Computed values

r²SCAN+rVV10 gives WSe5 (P1) a mass density of 6.09 g cm⁻³, a formation energy ΔEcp relative to the most competing phases of 33 meV atom⁻¹ and an E_coh per atom of 3.93 eV/atom.

r²SCAN+U gives BeIn2O4 (#62) (non-spin-polarized) an enthalpy of formation of -2.22 eV/atom.

r²SCANh predicts that cubic disodium tungstate has an enthalpy of formation of -2.32 eV/atom. In experiments on it, the formation enthalpy is -1545 kJ/mol (reaction calorimetry).

r2SCAN predicts that PmUSn3 (Immm) (remark: 4f moments left out) has a magnetization M of 0.00 μB per atom.